When monoclinic BrCd2Sb3 (C2/c, monoclinic) is calculated with HSE06 hybrid DFT, the calculated energy gap is 1.35 eV. We ran r2SCAN meta-GGA on monoclinic Na2O6RuSb (C2/m, monoclinic) and found that its maximum atomic magnetic moment μ_max is 1.57 μB, its magnetic polarization J is 0.00 T and its energy gain of the FM state over the most stable alternative spin configuration is -3 meV per magnetic atom. When TeO2 (P-421m) is calculated with r²SCAN+rVV10, the magnetization M is 0.00 μB per atom. When rhombohedral MnV3Zr2 (R-3m, rhombohedral) is calculated with DFT (PBE), the ΔH_f is -0.10 eV/atom. We ran r2SCAN meta-GGA on monoclinic F6MoTi (P21/c, monoclinic) (remark: the magnetic order is undecided) and found that its magnetization M is 0.00 μB per atom. We ran r2SCAN meta-GGA on hexagonal CuHf3Ir5 (P-62m, hexagonal) and found that its V/N is 16.3 Å³/atom. We ran r2SCAN meta-GGA on rhombohedral GeK2O4Pb (R3m, rhombohedral) and found that its calculated minimum direct band gap is 3.77 eV. When monoclinic cobalt trifluoride (CoF3) (C2/c, monoclinic) is calculated with r²SCAN+U, the maximum atomic magnetic moment μ_max is 3.10 μB and the energy gain of the FM state over the most stable alternative spin configuration is -129 meV per magnetic atom. In experiments on CoF3 (R-3c), the ordered moment is 4.4 μB (for Co, 4.2 K). When wurtzite indium antimonide is calculated with r²SCAN+rVV10, the magnetization M is 0.00 μB per atom. We ran r²SCAN+rVV10 on rhombohedral Br3Cl3Hg3In (R-3, rhombohedral) and found that its magnetization M is 0.00 μB per atom. When cubic F6MoNa2Si (Fm-3m, cubic) is calculated with HSE06 hybrid DFT, the V/N is 17.6 Å³/atom. We ran PBEsol, harmonic on monoclinic CrF7HfRb (C2/m, monoclinic) (element: Cr) and found that its minimum PBEsol ω_opt at Γ (< 0 if imaginary) is 13 cm⁻¹, its highest Γ-point phonon frequency without LO-TO splitting (PBEsol) is 592 cm⁻¹, its PBEsol frequency of the softest cell-doubling mode (negative values denote imaginary modes) is -10 cm⁻¹ and its PBEsol highest phonon frequency ω_max is 607 cm⁻¹. We ran r2SCAN meta-GGA on rhombohedral CaMnS2 (R-3m, rhombohedral) and found that its ΔH_f is -1.72 eV/atom. We ran r²SCAN+U+rVV10 on monoclinic Mn2O4Sr (P21/m, monoclinic) and found that its calculated energy gap is 2.06 eV. We ran r²SCAN+rVV10 on monoclinic diiodine hexaoxide (IO3) (C2/m, monoclinic) and found that its calculated minimum direct band gap is 2.48 eV. When tetragonal AgF3Zn (P4/mmm, tetragonal) is calculated with r²SCAN+U, the magnetization M is 0.00 μB per atom. When tetragonal Pb9Rb4 (I4mm, tetragonal) is calculated with r2SCAN meta-GGA, the V/N is 43.6 Å³/atom. As measured, Pb9Rb4 (P21/m) has a volume of 40.26 Å³/atom (diffraction). When orthorhombic NaP2Rh2 (Pnma, orthorhombic) is calculated with r²SCAN+rVV10, the ΔH_f is -0.71 eV/atom. When tetragonal InO6Os2 (P42/mnm, tetragonal) is calculated with r2SCAN meta-GGA, the ΔH_f is -1.28 eV/atom. When La2C2Sb (C2/m) is calculated with r2SCAN meta-GGA, the ΔH_f is -0.74 eV/atom. We ran HSE06 hybrid DFT on tetragonal Br4RaSeSr2 (I4/mcm, tetragonal) and found that its calculated minimum direct band gap is 3.85 eV. We ran r²SCAN+DMFT on the frontier bands at 600 K, paramagnetic on blossite (copper pyrovanadate) (bands: r2scan, kelvin: 600) and found that its E_g from paramagnetic frontier-band DMFT is 1.9 eV and its long-lived local moment along one axis from paramagnetic DMFT on the frontier bands is 1 μB. In the lab, Cu2V2O7 (Fdd2) shows a band gap of 2.13 eV (powder, diffuse reflectance). When V2O5 (C2/m) is calculated with HSE06 hybrid DFT, the calculated minimum direct band gap is 3.95 eV. In the lab, V2O5 (Pmmn) shows a smallest direct gap of 2.3 eV (powder, diffuse reflectance). When tetragonal Be2PdS3 (P42/mmc, tetragonal) is calculated with HSEsol, the calculated minimum direct band gap is 2.55 eV, the ρ is 3.96 g/cm^3 and the energy above the convex hull of competing phases is 10 meV per atom.